| Compound | Space group | Method | Remark | Highest phonon wavenumber at q = 0 (without LO–TO splitting) [cm-1] | experiment |
|---|---|---|---|---|---|
| NaBaCoH6 (sodium barium cobalt hydride) | No. 186 | r²SCAN | without LO-TO splitting | 1840 | - |
| CaP2O6 (calcium metaphosphate) | No. 12 | r²SCAN | without LO-TO splitting | 1328 | - |
| LiBaCoH6 (lithium barium cobalt hydride) | No. 8 | r²SCAN | without LO-TO splitting | 1838 | - |
| La2O2(SO4) | C2/c | r2SCAN+rVV10 | without LO-TO splitting | 1148 | - |
| Li2ZnCl4 (lithium tetrachlorozincate) | No. 121 | r2SCAN+rVV10 | without LO-TO splitting | 366 | Li2ZnCl4 (Fd-3m): highest zone-centre phonon 291 cm⁻¹ (powder, FT-Raman spectroscopy) |
| Be(N3)Cl | P-6 | r2SCAN+rVV10 | without LO-TO splitting | 2292 | - |
| TlCaF3 (thallium calcium fluoride) | No. 221 | HSE06 | without LO-TO splitting | 390 | - |
| CdCN2 (cadmium cyanamide) | No. 166 | r2SCAN+D4 | without LO-TO splitting | 2054 | - |
| Sb2SiO5 | No. 15 | r2SCAN+rVV10 | without LO-TO splitting | 1040 | - |
| La2ZnNiO6 (lanthanum zinc nickel oxide) | No. 148 | r²SCAN | without LO-TO splitting | 659 | - |
| Tl2CuNbTe4 | C2 | r2SCAN+rVV10 | without LO-TO splitting | 265 | - |
| rhombohedral lanthanum oxyfluoride | - | r²SCAN | without LO-TO splitting | 483 | - |
| BaAl2TeBr6 | P1 | r2SCAN+rVV10 | without LO-TO splitting | 406 | - |
| K2MgSnI6 (potassium magnesium tin iodide) | No. 149 | r2SCAN+rVV10 | without LO-TO splitting | 194 | - |
| LuOI (lutetium oxyiodide) | No. 59 | r2SCAN+D4 | without LO-TO splitting | 538 | - |
| YPO4 | Cmcm | r²SCAN | without LO-TO splitting | 1174 | YPO4 (I41/amd): highest zone-centre phonon 1058 cm⁻¹ (Raman) |
| Na3Y(BO3)2 | No. 14 | r²SCAN | without LO-TO splitting | 1386 | - |
| NaLi2BN2 | No. 139 | PBEsol | without LO-TO splitting | 1709 | - |
| RbLuZnF6 (rubidium lutetium zinc fluoride) | No. 216 | r²SCAN | without LO-TO splitting | 567 | - |
| Ac2MgZrO6 | P21/m | r²SCAN | without LO-TO splitting | 730 | - |
| K-Sr-Bi compound KSrBi | No. 129 | r2SCAN+rVV10 | without LO-TO splitting | 136 | - |
| CTGS (CTGS) | - | r²SCAN | without LO-TO splitting | 998 | - |
| NaAlB2O5 | P1 | r2SCAN+rVV10 | without LO-TO splitting | 1420 | - |
| Ca2ReO5(CN) | No. 1 | r2SCAN+rVV10 | without LO-TO splitting | 2145 | - |